Computed values

We ran HSE on ScInSi2O7 (space group Imma) (-3% biaxial strain in the (001) plane) and found that its calculated band gap is 4.73 eV.

When CuTl₂Cl₂Br₂ (space group I4/mmm) (+2% (110) biaxial strain) is calculated with GGA-PBEsol, the volume is 26.8 Å³ per atom.

When Rh₂CrCa (space group P4/mmm) is calculated with WC, the density of states within about 0.2 eV of the Fermi level is 0.822 states/eV per atom, the mean Fermi velocity is 3.045 10⁵ m/s, the spin polarisation near the Fermi level is 38.19 % and the largest spin moment on one atom is 2.023 μB.

We ran rev-vdW-DF2 on LaMnO3 (space group Pm-3m) and found that its density of states within about 0.2 eV of the Fermi level is 0.249 states/eV per atom, its spin polarisation near the Fermi level is -30.14 % and its largest spin moment on one atom is 3.116 μB. In experiments on LaMnO3 (Pnma), the ordered moment is 3.87 μB (for Mn).

We ran r²SCAN on GeSn3TeSe3 (space group Imma) (Imma order with 50% unlike pairs) and found that its calculated band gap is 0.00 eV.

We ran r²SCAN on Al₂In₄N₃As₃ (space group P3m1) (under 3 GPa pressure) and found that its change in volume is -3.187 %.

When LaAuIn5 (space group P4/mmm) is calculated with rev-vdW-DF2, the density of states within about 0.2 eV of the Fermi level is 0.447 states/eV per atom.

We ran GGA-PBEsol on ZnTe (space group P63/mmc) and found that its volume is 28.1 Å³ per atom. When ZnTe (F-43m) is measured, the volume is 28.08 Å³/atom (diffraction).

We ran r2SCAN+D3(BJ)-ATM+SOC on PtTaSi (space group Pnma) and found that its volume is 14.9 Å³ per atom.

When MnRh2Pd6 (space group C2/m) is calculated with GGA-PBEsol (remark: not the ground state), the density of states within about 0.2 eV of the Fermi level is 1.520 states/eV per atom, the spin polarisation near the Fermi level is 21.31 % and the largest spin moment on one atom is 3.582 μB.

When InZr₃N (space group Pm3̄m) (-3% uniaxial strain parallel to [001]) is calculated with DFT-LDA (remark: doubtful), the energy relative to the unstrained cell is 3.044 meV/atom.

When PtNbS₃Se (space group P3m1) is calculated with r2SCAN+rVV10, the formation energy is -0.81 eV per atom.

We ran r2SCAN+rVV10 on Si₉C₇ (space group P3m1) (under 2 GPa pressure) and found that its change in volume is -2.654 %.

We ran DFT-LDA on Ta3Sn (space group Pm-3n) and found that its density of states within about 0.2 eV of the Fermi level is 1.215 states/eV per atom.

When Al₂CuSbSe₂ (space group I4̄m2) is calculated with PET-MAD-S 1.6 (machine-learned potential), the shear modulus (Hill average) is 28.89 GPa, the Young's modulus (Hill average) is 74.64 GPa, the elastic constant C11 is 106.2 GPa, the elastic constant C12 is 26.94 GPa, the elastic constant C13 is 47.32 GPa and the elastic constant C33 is 81.90 GPa.

We ran Stillinger-Weber (force field) on ordered Cd₀.₄Hg₀.₆S₀.₄Se₀.₆ (space group Cm) and found that its volume is 26.7 Å³ per atom.